DFT-PBEsol predicts that B1 SrO (+1% [001] uniaxial strain) has a calculated density of 5.056 g/cm³, an average nearest-neighbour interatomic distance of 2.562 Å, a minimum first-shell coordination distance d$_{min}$ of O of 2.562 Å, a longest O bond length in the first coordination shell of 2.593 Å and a strain averaged over the two transverse directions of -0.201 %. In the lab, unstrained SrO (Fm-3m) shows a density of 5.04 g/cm³.

DFT-PBE predicts that a freestanding sheet of GaSe has a valence band maximum below the vacuum level of 5.8 eV.

GFN1-xTB (tight binding) gives ordered In$_{0.5}$Ga$_{0.375}$Al$_{0.125}$N (#6) (-1% equibiaxial strain in (001)) a volume of 15 Å³/atom.

PET-OMAD-S (machine-learned potential) gives ordered Nb$_{0.5}$Ta$_{0.5}$Si$_{0.5}$Ge$_{0.5}$ (#25) (at p = 16 GPa) a volume of 15 Å³/atom.

MACE-MPA-0 (machine-learned potential) predicts that ordered PtIn$_{1.5}$Ga$_{0.5}$ (#115) has a volume of 22 Å³/atom.

GFN1-xTB (tight binding) gives Ga3AlAs3Sb (P3m1) a lowest Γ-point phonon frequency excluding acoustic modes (imaginary reported as negative) of 18.77 cm-1.

HSE06@PBE gives NaLaS$_{2}$ (#166) a computed smallest direct gap of 3.943 eV.

DFT-PBEsol predicts that δ′-Ti$_{2}$N (-0.75% equibiaxial strain in (001)) has a computed energy band gap of 0.0 eV.

GW (G₀W₀@PBE) gives WS$_{2}$ (#194) (+2% [11$\bar{2}$0] uniaxial strain) a computed energy band gap of 1.3 eV. Experiment gives unstrained WS2 (P63/mmc) a band gap of 1.4 eV (indirect, bulk).

DFT-PBEsol predicts that ordered Cd$_{0.5}$Zn$_{0.5}$Te (#156) (-3% equibiaxial strain in (0001)) has a lattice parameter a of 4.278 Å, a cell length c of 7.451 Å, a calculated density of 6.089 g/cm³, an average nearest-neighbour interatomic distance of 2.647 Å, a minimum first-shell coordination distance d$_{min}$ of Te of 2.614 Å and a longest Te bond length in the first coordination shell of 2.773 Å.

DFT-PBE gives SrNi$_{2}$Sb$_{2}$ (#115) (remark: doubtful) a density of states within about 0.2 eV of the Fermi energy of 0.513 states/eV per atom.

DFT-r2SCAN predicts that TaP (#187) has a density of states within about 0.2 eV of the Fermi energy of 0.142 states/eV per atom.

GFN1-xTB (tight binding) predicts that a sheet of W2SSe3 (+1% biaxial strain in its plane) has a computed energy band gap of 0.0 eV.

DFT-PBE predicts that TaNb$_{2}$Mn$_{3}$Co$_{6}$ (#186) has a volume of 12 Å³/atom.

PBE+D3(BJ) predicts that Al$_{3}$BN$_{4}$ (#215) has a mean high-frequency relative permittivity of 4.859.

DFT-PBEsol gives PtPdSe$_{4}$ (#14) (+0.8% [001] uniaxial strain) a longest Se bond length in the first coordination shell of 2.443 Å and a strain averaged over the two transverse directions of -0.329 %.

DFT-PBEsol predicts that Ga$_{4}$Al$_{2}$N$_{5}$Sb (#156) (remark: doubtful: it includes the strain energy of another functional's geometry) has a formation energy from the elements of -0.7 eV/atom.

DFT-PBE predicts that Nb$_{2}$ZrN$_{3}$ (#164) has a volume of 11 Å³/atom.

SCAN predicts that galena (PbS) (Fm-3m) (at 8 GPa) has a volume of 24 Å³/atom. Measurements on PbS (Fm-3m) at ambient pressure find a volume of 25.91 Å³/atom (150 K, diffraction).

DFT-PBEsol gives TlAl$_{2}$CAs (#99) (+2% equibiaxial strain in (001)) a volume of 21 Å³/atom.

EAM (force field) gives ordered W$_{0.875}$Mo$_{0.125}$ (#115) (uniaxial ε_[110] = +2%, ε$_{⊥}$ = 0) an E(ε) − E(0) of 9.047 meV/atom and a tension-positive uniaxial stress of 8.667 GPa.

DFT-PBEsol gives M'-type DyTaO$_{4}$ (uniaxial ε_[010] = -3%, ε$_{⊥}$ = 0) (remark: not the ground state) a maximum spin magnetic moment on a single atom of 4.844 μB and a tension-positive uniaxial stress of -6.923 GPa.

DFT-PBEsol predicts that ordered Si$_{0.125}$Ge$_{0.875}$ (#215) (+0.8% equibiaxial strain in (111)) has a lowest Γ-point phonon frequency excluding acoustic modes (imaginary reported as negative) of 72.19 cm-1.

DFT-PBEsol predicts that β-Ti$_{3}$Au (#223) ((001) in-plane biaxial strain of +1.6%, no out-of-plane cell relaxation) has a density of states within about 0.2 eV of the Fermi energy of 1.002 states/eV per atom, an E(ε) − E(0) of 7.935 meV/atom and an average in-plane stress (σ$_{xx}$ + σ$_{yy}$)/2 (tensile > 0) of 5.383 GPa.

GW (G₀W₀@PBE) gives In$_{3}$P$_{2}$As (#156) a computed smallest direct gap of 0.676 eV.

DFT-r2SCAN predicts that ordered Mg$_{0.125}$Zn$_{0.875}$O (#38) has an electron effective mass m* of 0.21 m0.

PBE+D3(BJ) gives CsRbPbBrI5 (Imm2) (remark: doubtful: it includes the strain energy of another functional's geometry) a formation energy from the elements of -1.2 eV/atom.

DFT (LDA) predicts that InB$_{2}$P$_{3}$ (#42) has a volume of 18 Å³/atom.

SevenNet-l3i5 (machine-learned potential) predicts that face-centered cubic Au has an incompressibility of 139 GPa. When Au (Fm-3m) is measured, the bulk modulus is 171 GPa.

DFT-PBEsol gives K$_{2}$PdCl$_{4}$ (#123) a lattice parameter a of 6.988 Å, a cell length c of 4.094 Å, a calculated density of 2.712 g/cm³ and an average nearest-neighbour interatomic distance of 2.555 Å. Experimentally, K2PdCl4 (P4/mmm) has a = 7.054, c = 4.108 Å (tetragonal) and a density of 2.67 g/cm³ (298 K).

PBE+U gives Mg$_{9}$Eu$_{4}$Sm$_{7}$Ni$_{4}$ (#65) (remark: 4f levels left out) a computed E$_{g}$ sampled on the k-grid (possibly larger than the full-zone gap, set to 0 when less than 0.1 eV) of 0.00 eV.

DFT-PBE gives rock-salt LiCl (#225) (+1.6% [001] uniaxial strain) an E(ε) − E(0) of 0.493 meV/atom and a tension-positive uniaxial stress of 0.565 GPa.